Computed values

[PET-MAD-S 1.6 (machine-learned potential)] Ca2Sb in I4/mmm, on the lattice of Ca2Bi: single-crystal elastic constant C44 = 25.22 GPa, ν_VRH = 0.189, vL (polycrystal) = 4.434 km/s, S-wave velocity of the polycrystalline material = 2.746 km/s, ΘD (elastic) = 281.4 K
[PET-OMat-S (machine-learned potential)] Li2VTe2 in P-4m2: single-crystal elastic constant C44 = 7.36 GPa, ν_VRH = 0.336, vL (polycrystal) = 3.016 km/s, S-wave velocity of the polycrystalline material = 1.498 km/s, ΘD (elastic) = 167.5 K
[PET-OMAD-S+D3(BJ) (machine-learned potential)] ordered MgS0.8Te0.2 in R3m: single-crystal elastic constant C44 = 13.14 GPa
[PET-MAD-S 1.6 (machine-learned potential)] W2MoO9 in P-3m1: single-crystal elastic constant C44 = 191.9 GPa
[SevenNet-l3i5 (machine-learned potential)] rhombohedral Sb: single-crystal elastic constant C44 = 19.29 GPa [observed: C44 39.3 GPa (single crystal, 295 K)]
[PET-OMat-S (machine-learned potential)] ZrSiS in P4/nmm: single-crystal elastic constant C44 = 87.94 GPa, ν_VRH = 0.214, vL (polycrystal) = 7.179 km/s, S-wave velocity of the polycrystalline material = 4.331 km/s, ΘD (elastic) = 553.1 K
[SevenNet-l3i5 (machine-learned potential)] Pd4GeHf in P-6m2: single-crystal elastic constant C44 = 8.94 GPa
[PET-OMat-S (machine-learned potential)] CsZr2P2 in I4/mmm: single-crystal elastic constant C44 = 6.58 GPa, ν_VRH = 0.341, vL (polycrystal) = 3.316 km/s, S-wave velocity of the polycrystalline material = 1.627 km/s, ΘD (elastic) = 172.8 K
[optB88-vdW] GeSnN2 in R-3m: single-crystal elastic constant C44 = 56.12 GPa, ν_VRH = 0.266, vL (polycrystal) = 5.778 km/s, S-wave velocity of the polycrystalline material = 3.261 km/s, ΘD (elastic) = 451.6 K
[MACE-MPA-0 (machine-learned potential)] Pb3Ge2Sn in P3m1 (remark: doubtful: it relaxed to a cell whose proportions differ from the given one's by over 8%): single-crystal elastic constant C44 = 0.99 GPa
[DFT (PBE)] PbTiO2Se in P4/mmm (remark: doubtful): single-crystal elastic constant C44 = 26.08 GPa, ν_VRH = 0.277, vL (polycrystal) = 4.963 km/s, S-wave velocity of the polycrystalline material = 2.757 km/s, ΘD (elastic) = 356.3 K
[DFT (PBE)] Mo: single-crystal elastic constant C44 = 99.57 GPa, ν_VRH = 0.304, vL (polycrystal) = 6.430 km/s, S-wave velocity of the polycrystalline material = 3.411 km/s, ΘD (elastic) = 452.4 K [observed: C44 110 GPa (bcc), Poisson's ratio 0.32, longitudinal speed of sound 6300 m/s, or 6.3 km/s (typical value), transverse speed of sound 3505 m/s (293 K), Debye temperature 450 K (compiled low-temperature limit)]